Computed values

CHGNet 0.3.0 (machine-learned potential) gives tetragonal TiS (P4/nmm) (remark: doubtful: it relaxed to a cell whose proportions differ from the given one's by over 8%) a cell volume per atom of 17.6 Å³/atom. Experiment gives TiS (R-3m) a volume of 14.86 Å³/atom (diffraction).